Calculated properties

Compound & Space group & Case & measured & Method & Conduction band minimum below the vacuum level [eV] \\
\hline
NaCl-type RbBr & - & (110) face, 14.5 Å film & - & r2SCAN & 1.24 \\
CdSiNSb & P3m1 & (11-20) surface, 7.8 Å film & - & r2SCAN & 3.69 \\
SnGeO4 & Pmn21 & (100) surface, 9.2 Å film & - & PBE & 6.10 \\
Ta2O5 & C2/m & (001) surface, 3.4 Å film & Ta2O5 (phase not stated): electron affinity = 3.2 eV & LDA & 4.69 \\
NaAgClBr & R3m & (11-20) surface, 8.1 Å film & - & HSE06@PBE & 2.89 \\
O1-NiO$_2$ & P$\bar{3}$m1 & nanosheet, 4 layers & - & LDA & 7.62 \\
MgGeN$_2$ & P3m1 & (11$\bar{2}$0) face, 9.6 Å film & - & vdW-DF-C09 & 3.87 \\
ordered Zr$_{0.5}$Ti$_{0.5}$O$_2$ & Pmma & (100) face, 9.7 Å film & - & LDA & 4.62 \\
ilmenite-type MgGeO$_3$ & - & (0001) face, 13.8 Å film & - & HSEsol & 1.62 \\
ordered Si$_{1.5}$Ge$_{0.5}$C & C2 & (100) face, 10.2 Å film & - & LDA & 4.84 \\
ordered Sn$_{0.5}$Si$_{0.5}$O$_2$ & C222$_1$ & (110) face, 5.1 Å film & - & PBEsol & 5.59 \\
SnZrS$_4$ & P2/m & nanosheet, 4 layers & - & HSE03 & 6.29 \\
zinc-blende InP & F-43m & (110) surface, 12.5 Å film & electron affinity = 4.4 eV ((110) face, derived from the photoelectric threshold) & HSEsol & 3.87 \\
rutile HfO$_2$ & P4$_2$/mnm & (110) face, 10.4 Å film & HfO2 (phase not stated): electron affinity = 2.7 eV & r2SCAN & 3.95 \\
Ge3C & P3m1 & (11-20) surface, 3.6 Å film & - & PBEsol & 4.24 \\
ordered RbCl$_{0.5}$Br$_{0.5}$ & P4/mmm & (110) face, 14.5 Å film & - & r2SCAN & 1.00 \\
monoclinic GaAlO$_3$ & - & (100) face, 20.9 Å film & - & revPBE & 4.10 \\
BN & P-6m2 & sheet, 1 layer & BN (cubic, F-43m): electron affinity = -0.3 eV & PBE & 1.15 \\
Al$_5$GaN$_6$ & - & slab model of the (10$\bar{1}$0) surface, about 9 Å thick ({11-20} on the underlying hexagonal axes), with In for the outermost Al & - & rSCAN & 3.83 \\
PbSnBa$_2$O$_6$ & - & slab model of the (100) surface, about 9 Å thick & - & PBEsol+D3(BJ) & 5.46 \\
BiSbTe$_3$ & P2$_1$/m & nanosheet, 2 layers & - & PBE+D3(BJ) & 4.32 \\
ordered Sn$_{0.25}$Si$_{0.25}$Ge$_{0.5}$ & I$\bar{4}$2d & (110) face, 4.2 Å film, hydrogen-capped & - & HSE06@PBE & 2.72 \\
YAl2N3 & Cmc21 & (110) surface, 5.0 Å film & - & PBEsol & 1.75 \\
In5As3Sb2 & R3m & (11-20) surface, 8.9 Å film & - & PBEsol & 4.02 \\